Ce2O2S [P-3m1, #164] | r²SCAN | calculated bandgap energy 0.00 eV
AuCuSeS3 [P21/m, #11], (001) surface, film 7.6 angstroms in thickness | HSE | calculated bandgap energy 1.45 eV
HfMoSi4 [P4/mmm, #123], (110) surface, film 4.5 angstroms in thickness | LDA | calculated bandgap energy 0.00 eV
Ba2Mg5Si3 [P4mm, #99] | HSE | calculated bandgap energy 0.00 eV
Sr2HfBiO6 [P21/c, #14], (010) surface, film 11.9 angstroms in thickness | r²SCAN | calculated bandgap energy 1.72 eV
TaPd5Al4 [P4/mmm, #123] | rev-vdW-DF2 | calculated bandgap energy 0.00 eV
Hf3RuPd2 [P4/mmm, #123], (110) surface, film 6.8 angstroms in thickness | GGA-PBEsol | calculated bandgap energy 0.00 eV
Ca5Ag4Zn [P4/mmm], (110) surface, 5.2 Å film | HSE | calculated bandgap energy 0.00 eV
WAl [Fd-3m, #227] | HSE03 | calculated bandgap energy 0.00 eV
WCr2 [I4/mmm, #139], (001) surface, film 17.6 angstroms in thickness | PBEsol+DMFT | calculated bandgap energy 0.00 eV
Sc2RuNi [P4/mmm] | HSE | calculated bandgap energy 0.00 eV
SrYAgIn [I-4m2] | GGA-PBEsol | calculated bandgap energy 0.00 eV
ScPtSn, slab cut parallel to the (10-10) plane, thickness of about 8 Å, with substitution of the outermost Pt by Pd | r²SCAN | calculated bandgap energy 0.00 eV
HfFeB4 [Cmmm], (010) surface, 9.0 Å film | HSE | calculated bandgap energy 0.00 eV
ZrCuGa [P-6m2], (11-20) surface, 6.2 Å film | HSE | calculated bandgap energy 0.00 eV
TiRu2Ge, (110) film, about 8 Å thick | HSE | calculated bandgap energy 0.00 eV
AuGeP2 [I-42d, #122] | HSE | calculated bandgap energy 0.00 eV
cubic Laves phase TiCo2 | vdW-DF2 | calculated bandgap energy 0.00 eV
lanthanum diselenide [P21/c, #14] | r²SCAN | calculated bandgap energy 0.53 eV [experiment: LaSe2 (P21/c): band gap = 1.06 eV (film, optical transmission)]
LiTl2TiCl6 [P-3m1, #164], (10-10) surface, film 5.9 angstroms in thickness | r²SCAN | calculated bandgap energy 0.81 eV
La3RhSe2 [I4/mmm] | r²SCAN | calculated bandgap energy 0.00 eV
RhCoZnSn [F-43m, #216], (110) surface, film 6.4 angstroms in thickness | HISS | calculated bandgap energy 0.00 eV
Sc7Rh2Se2 [Imm2, #44] | GGA-PBEsol | calculated bandgap energy 0.00 eV
CaNiAl, slab cut parallel to the (010) plane, about 8 Å thick, orientation given in the ordered crystal's axes, with platinum in place of the outermost nickel | GGA-PBEsol | calculated bandgap energy 0.00 eV
Rh4Ni3Ge [I4/mmm, #139], (100) surface, film 7.6 angstroms in thickness | HSE | calculated bandgap energy 0.00 eV
Zr3NiLiCuAl3 [P-62c, #190] | GGA-PBEsol | calculated bandgap energy 0.00 eV
ytterbium dibromide [Pbca, #61], (010) surface, film 13.5 angstroms in thickness | HISS | calculated bandgap energy 3.91 eV
NbV6Mo2, (001) film, about 9 Å thick (on the ordered crystal's own axes), with Ta for the outermost V | SG4 | calculated bandgap energy 0.00 eV
BaMg2AgZn [I4mm], (100) surface, 6.8 Å film | r2SCAN+SOC | calculated bandgap energy 0.00 eV
BeCu2GeS4 [C2, #5] | MS2 | calculated bandgap energy 1.30 eV
MgHg3Te4 [R3m], (11-20) surface, 6.9 Å film | HSEsol | calculated bandgap energy 1.65 eV
SrPb2Se3 [C2/m, #12] | r²SCAN | calculated bandgap energy 1.36 eV